[vdW-DF2] orthorhombic ReAg (Cmmm, orthorhombic): mean atomic volume = 17.6 Å^3/atom
[PET-OMat-S (machine-learned potential)] BaSrHf2O6 (P4/mmm), -2.4% uniaxial strain along [110]: mean atomic volume = 14.3 Å^3/atom
[PBE] tetragonal In3GaS4 (I422, tetragonal), 0.5 GPa: mean atomic volume = 24.5 Å^3/atom
[MACE-MPA-0 (machine-learned potential)] Ba2TiSnO6 (P4/mmm), -2% biaxial strain in the (110) plane: mean atomic volume = 13.5 Å^3/atom
[PBE] rhombohedral BiFeO3 (R3c), at 4.5 GPa: mean atomic volume = 12.3 Å^3/atom; vs lab value: BiFeO3 (R3c) at ambient pressure: volume = 12.47 Å³/atom (295 K, diffraction)
[PET-OMAD-S (machine-learned potential)] monoclinic PbCdS2O6 (Pm, monoclinic): mean atomic volume = 13.5 Å^3/atom
[rigid-ion Morse (force field)] tetragonal germanium dioxide, biaxial ε∥ = +3%, (001) plane: mean atomic volume = 9.8 Å^3/atom; vs lab value: unstrained GeO2 (P42/mnm): volume = 9.20 Å³/atom (diffraction)
[PBE] BaCrSb2 (I4/mmm) (remark: not the ground state): mean atomic volume = 31.2 Å^3/atom
[PBE] tetragonal HfZrS4 (P-4m2, tetragonal): mean atomic volume = 20.6 Å^3/atom
[PBEsol] monoclinic Hf3GeO8 (P2/m, monoclinic): mean atomic volume = 11.6 Å^3/atom
[PBE] cubic Li3NbS4 (P-43m, cubic), biaxial ε∥ = +2.25%, (001) plane: mean atomic volume = 29.6 Å^3/atom
[PBEsol] tetragonal TiCo (P4/nmm, tetragonal): mean atomic volume = 13.1 Å^3/atom
[PBEsol] monoclinic Sc4Ir7Co (C2/m, monoclinic), uniaxial [001] strain of +0.8%: mean atomic volume = 16.0 Å^3/atom
[CHGNet 0.3.0 (machine-learned potential)] α-cristobalite silica, biaxial ε∥ = +2.4%, (001) plane: mean atomic volume = 16.4 Å^3/atom; vs lab value: unstrained SiO2 (P41212): volume = 14.40 Å³/atom (338 K, diffraction)
[PBEsol] tetragonal Li2PbNBi (P4mm, tetragonal): mean atomic volume = 19.0 Å^3/atom
[PBE] rhombohedral Ga2PSb (R-3m, rhombohedral): mean atomic volume = 20.7 Å^3/atom
[r2SCAN] orthorhombic Pb3HfSn2S9 (Cmmm, orthorhombic): mean atomic volume = 25.2 Å^3/atom
[PBE+D3] CsCl-type LaAg: mean atomic volume = 27.7 Å^3/atom; vs lab value: volume = 26.58 Å³/atom (diffraction)
[PBEsol] CsRbPtCl6 (F-43m), at 8 GPa: mean atomic volume = 21.7 Å^3/atom
[PET-MAD-S 1.6 (machine-learned potential)] MgCu2-type BaPd2, biaxial ε∥ = +0.8%, (001) plane: mean atomic volume = 21.5 Å^3/atom
[PW91] monoclinic RhCoAl2 (C2/m, monoclinic) (remark: not the ground state): mean atomic volume = 13.5 Å^3/atom
[PBEsol] tetragonal CeCo2Ga2 (I4/mmm, tetragonal): mean atomic volume = 15.8 Å^3/atom
[PBEsol] SO2 (P41212) (remark: doubtful): mean atomic volume = 19.9 Å^3/atom; vs lab value: SO2 (Aea2): volume = 18.45 Å³/atom (143 K, diffraction)
[MACE-MPA-0 (machine-learned potential)] cubic ZrCu2Ag (Fm-3m, cubic): mean atomic volume = 16.1 Å^3/atom
[PBEsol] Ag6GeCrS8 (Pm): mean atomic volume = 21.1 Å^3/atom
[PBEsol] ZrTi2N3 (P-3m1): mean atomic volume = 10.1 Å^3/atom
[LDA] cubic Cu (copper) (Fm-3m, cubic): mean atomic volume = 10.8 Å^3/atom; vs lab value: volume = 11.83 Å³/atom (diffraction)
[r2SCAN] cubic AgF (silver fluoride) (Pm-3m, cubic): mean atomic volume = 13.2 Å^3/atom; vs lab value: AgF (Fm-3m): volume = 14.89 Å³/atom (diffraction)
[PBE] orthorhombic RbTaO3 (rubidium tantalate) (Amm2, orthorhombic): mean atomic volume = 13.7 Å^3/atom; vs lab value: RbTaO3 (C2/m): volume = 16.53 Å³/atom (diffraction)
[PBEsol] hexagonal Li6PBi (P-6m2, hexagonal), biaxial ε∥ = +1.5%, (0001) plane: mean atomic volume = 18.3 Å^3/atom
[r2SCAN] HgRuP2 (R3m), at 3 GPa: mean atomic volume = 20.1 Å^3/atom
[LDA] trigonal tellurium (P3_221, trigonal): mean atomic volume = 31.7 Å^3/atom; vs lab value: volume = 33.99 Å³/atom (diffraction)